crystal  symmetry  case  expt.  functional  remark  result
TiCoPtZn  F-43m  on the lattice of TiCoNiZn  -  DFT-PBEsol  -  net spin moment 0.20 μB per atom
NbPtCo₂  Amm2  -  -  DFT-PBEsol  -  mass per unit volume 13.01 g/cm^3; mean nearest-neighbour (NN) spacing 2.558 Å; lattice parameter along the a axis 4.227 Å; unit-cell edge length b 5.290 Å; unit cell dimension c 9.270 Å; mean Pt-site bond distance (CN = 12) 2.644 Å
C₆H₁₀N₄O  P1̄  at 0.5 gigapascals  -  r2SCAN+rVV10  doubtful  orientationally averaged effective hole mass (harmonic average) 5.398 m_0
Ni₉ZnSn₂  P4/mmm  fixed Ni₉ZnGa₂ cell  -  DFT-r2SCAN  -  density of states within about 0.4 eV of the Fermi energy 0.686 states/eV per atom; spin polarisation near the Fermi level -34.11 %; maximum site-projected spin moment 0.511 μ_B
NaGaHfTe4  Cm  -  -  SevenNet-0 (machine-learned potential)  -  average volume per atom 32.1 Å³/atom
AgAu₂AsTe₄  I4̄2m  -  -  PET-MAD-S 1.6 (machine-learned potential)  -  average volume per atom 31.2 Å³/atom
W₂GaC  P6₃/mmc  -  -  PET-OMAD-S (machine-learned potential)  -  lowest ω_opt(Γ) (< 0 if imaginary) 55.33 cm^-1
MgPd₄O₈  R3̄m  +1.2% shear deformation between [112̄0] and [11̄00]  -  DFT-r2SCAN  -  mean nearest-neighbour (NN) spacing 1.997 Å; minimum distance from Mg to its nearest neighbors 1.923 Å; distance from Mg to its farthest first-shell neighbor 2.257 Å
NbPt₂SSe₅  P3m1  -  -  PBEsol+DMFT  -  long-time d-shell moment in the paramagnet (maximum over sites) 0.323 μ_B; max. d-shell μ_inst 1.718 μ_B; quasiparticle mass renormalization 1.188
NbRu5CoAl5  I-4m2  -  -  DFT-PBEsol  -  average volume per atom 13.3 Å³/atom
MgMnSi  P4/nmm  -  -  DFT-HSE06  doubtful  Hill shear modulus 42.88 GPa; VRH-averaged elastic modulus E 104.5 GPa; elastic constant C11 114.9 GPa; elastic constant C12 29.73 GPa; elastic constant C13 31.38 GPa; elastic constant C33 143.6 GPa
orthorhombic zinc silicon nitride  -  -  -  DFT-HSE06  -  calculated lowest direct bandgap 5.186 eV
ScGaN2  P-3m1  -  -  DFT-HSE06  -  calculated lowest direct bandgap 2.089 eV; median of the optical transition energies 6.861 eV
InSbSTe₂  Cm  -  -  DFT (LDA)  -  density of states within about 0.2 eV of the Fermi energy 0.475 states/eV per atom
Pt2Tl3  P-3m1  -  -  PET-OMat-S (machine-learned potential)  -  average volume per atom 23.0 Å³/atom
Fe₂CoNi₅  Pmmm  +2.4% [001] uniaxial strain  -  PET-OMat-S (machine-learned potential)  -  strain energy per atom 2.735 meV/atom; uniaxial tensile stress (negative in compression) 3.430 GPa
CuFeBi  P4/nmm  -0.8% [001] uniaxial strain  -  HISS  -  calculated band gap 0.00 eV
ordered Sn₂PbS₁.₅Te₁.₅  P2/m  -  -  vdW-DF2  -  ΔHf -0.43 eV per atom
CuInSn  F4̄3m  +2% [100] uniaxial strain  -  MVS  -  density of states within about 0.2 eV of the Fermi energy 0.327 states/eV per atom; average Fermi velocity 11.48 10⁵ m/s
Sn₃S₃Se₂Te  P3m1  -  -  HSE06+D3(BJ)  -  density of states within about 0.2 eV of the Fermi energy 0.101 states/eV per atom
ordered InP₀.₅As₀.₅  P4̄m2  -  -  GFN1-xTB (tight binding)  -  lowest ω_opt(Γ) (< 0 if imaginary) 33.28 cm^-1
ordered Hg₀.₇₅Zn₀.₂₅S  Amm2  -  -  DFT-r2SCAN  -  calculated band gap 0.26 eV
2H-MoTe2  P63/mmc  -  volume = 24.96 Å³/atom (diffraction)  rev-vdW-DF2  -  average volume per atom 25.5 Å³/atom
ordered Ni₃In₀.₅Al₀.₂₅Ga₀.₂₅  I4/mmm  -  -  DFT-PBEsol  -  density of states within about 0.4 eV of the Fermi energy 1.050 states/eV per atom; spin polarisation near the Fermi level -25.62 %; maximum site-projected spin moment 0.322 μ_B